Simulation summary

antiperovskite Sc₃BPb was studied in r2SCAN+rVV10, where its longitudinal wave speed c_L in a polycrystal equals 5.631 km s⁻¹, its transverse sound velocity v_t of the polycrystalline aggregate equals 3.561 km s⁻¹ and its elastic-constant Debye temperature T_D equals 427.1 K.
w-BN (-0.8% equibiaxial strain in (101̄0)) was studied in r2SCAN+D3(BJ)-ATM (remark: without LO-TO splitting), where its maximum zone-center phonon frequency (no LO-TO splitting) equals 1159 1/cm. As measured, unstrained BN (hexagonal, AA' stacking, P63/mmc) has a highest zone-centre phonon of 1367 cm⁻¹ (infrared spectroscopy).
Within PBE, Sc₂Co₇B₃ (P6/mmm) is found to have a ΔE_f of -0.43 eV atom⁻¹.
H₂ZnSO₅ (P1̄) was studied in PBEsol+D3(BJ), where its volume per atom equals 9.2 Å3/atom. Experiment gives H2ZnSO5 (C2/c) a volume of 9.83 Å³/atom (diffraction).